According to AM05, orthorhombic FeCo2Pt [Pmm2] (ε_[010] = +2.4%, uniaxial) has a magnetization M of 1.6 μ_B/atom.
According to PBE, orthorhombic TiPtSi2 [Pmn21] (+2% equibiaxial strain in (001)) has a unit-cell edge length a of 3.639 angstrom, a unit-cell edge length b of 5.629 angstrom, a lattice parameter c of 6.205 angstrom, a ρ of 7.817 g/cc, an average nearest-neighbor distance of 2.531 angstrom and a minimum first-shell distance around Si of 2.508 angstrom.
At the PBE+U level, MnPO4 [Pnma] shows an E_form of -2.5 eV/atom.
According to PBE, tetragonal CaPbHf2O6 [P4/mmm] has an E_form of -2.9 eV/atom.
According to PBE, rhombohedral H2SiMoO6 [R-3] has an average volume per atom of 8 Å^3/atom.
According to r2SCAN, tetragonal LaYGa2O6 [P4/mmm] (under an applied pressure of 6 GPa) has an average volume per atom of 11 Å^3/atom.
According to GW (G0W0@PBE), rutile TiO2 [P42/mnm] (+1.5% biaxial strain in the (001) plane) has a theoretical VBM–CBM gap of 3.3 eV. Experimentally, unstrained TiO2 (rutile, P42/mnm) has a band gap of 3.05 eV (crystalline).
According to PBE, trigonal Al2AsSb [P3m1] has a bulk elastic modulus of 56 GPa.
At the revPBE level, Sn2HfRuO6 [P4/mmm] shows a magnetization M of 0.1 μ_B/atom.
According to SevenNet-0 (machine-learned potential), hexagonal Co2PI [P-6m2] (under an applied pressure of 10 GPa) has an average volume per atom of 15 Å^3/atom.
According to LDA, LiInS2 [P3m1] has an average electron effective mass of 0.16 m_e.
At the rev-vdW-DF2 level, monoclinic WMoO6 [Pm] (+1.2% equibiaxial strain in (001)) shows a unit-cell edge length a of 3.888 angstrom, a unit-cell edge length b of 3.785 angstrom, a lattice parameter c of 7.171 angstrom, a ρ of 6.092 g/cc, an average nearest-neighbor distance of 1.790 angstrom and a minimum first-shell distance around Mo of 1.679 angstrom.
At the GLLB-SC level, tetragonal ScGaAl2N4 [P-42m] shows an average electron effective mass of 0.30 m_e.
At the SevenNet-l3i5 (machine-learned potential) level, rhombohedral InGaSe3 [R-3c] shows a lowest zone-center optical phonon frequency (negative if imaginary) of -79.92 cm^-1.
According to B3LYP, trigonal Te [P3221] (ε_[1-100] = +1%, uniaxial) has a theoretical VBM–CBM gap of 0.7 eV. Experimentally, unstrained Te (P3121) has a band gap of 0.33 eV (0 K, direct).
At the r2SCAN level, Fe7Ru [P-6m2] (at 4 GPa) (remark: doubtful) shows a unit-cell edge length a of 4.936 angstrom, a lattice parameter c of 3.886 angstrom, a ρ of 9.963 g/cc, an average nearest-neighbor distance of 2.395 angstrom, a minimum first-shell distance around Fe of 2.374 angstrom and a longest Fe–neighbour distance in the first coordination sphere of 2.563 angstrom.
At the LDA level, Pb4SSe2Te [Pm] (remark: doubtful: it includes the strain energy of another functional's geometry) shows an E_form of -0.5 eV/atom.
At the EAM (force field) level, trigonal NiMoAl10 [P312] (-1% equibiaxial strain in (0001)) shows an elastic strain energy of 1.579 meV/atom and an average of the two in-plane principal stresses (tension taken as positive) of -1.590 GPa.
According to optB86b-vdW, monoclinic Pd2TeSe3 [Pc] (ε_biax = -4.5% in the (001) plane, all other strains zero) has an average DOS within approximately ±0.4 eV of the Fermi level of 0.537 states/eV per atom.
According to PBE, tetragonal Rb4HCl3 [P4/mmm] (-1.5% equibiaxial strain in (100)) has a theoretical minimum direct band gap of 3.541 eV.
At the PBEsol level, GaAlP2 [R3m] (+3.6% biaxial strain in the (0001) plane, other dimensions held) shows an elastic strain energy of 31.75 meV/atom and an average of the two in-plane principal stresses (tension taken as positive) of 6.537 GPa.
According to RPBE, cubic BaZrO3 [Pm-3m] has a theoretical minimum direct band gap of 3.351 eV. As measured, BaZrO3 (Pm-3m) has a smallest direct gap of 5.3 eV (cubic perovskite, Gamma-Gamma).
At the LDA level, monoclinic CaCdBr4 [C2/m] (remark: doubtful: it includes the strain energy of another functional's geometry) shows an E_form of -1.7 eV/atom.
According to vdW-DF-C09, FeCoPtNi [Pmm2] (-0.8% uniaxial strain along [010]) has a magnetization M of 1.4 μ_B/atom. Measurements on unstrained Fe0.25Co0.25Ni0.25Pt0.25 (alloy, Fm-3m) find a saturation moment per atom of 1.464 μB (magnetization isotherm at 50 K).